{"formula": "La3 Pt1 Rh2", "sg": "#148", "xc": "DFT-r2SCAN", "volume [Å³/atom]": 25.4}
{"formula": "Ni1 O5 Sb2 Zn1", "sg": "#2", "xc": "r2SCAN+U+rVV10", "volume [Å³/atom]": 14.8}
{"formula": "defect chalcopyrite cadmium aluminum sulfide", "experiment": "volume 22.82 Å³/atom (diffraction)", "xc": "r2SCANh", "volume [Å³/atom]": 22.7}
{"formula": "Hf1 Mo1 O4", "sg": "#123", "xc": "r2SCAN+U", "volume [Å³/atom]": 10.4}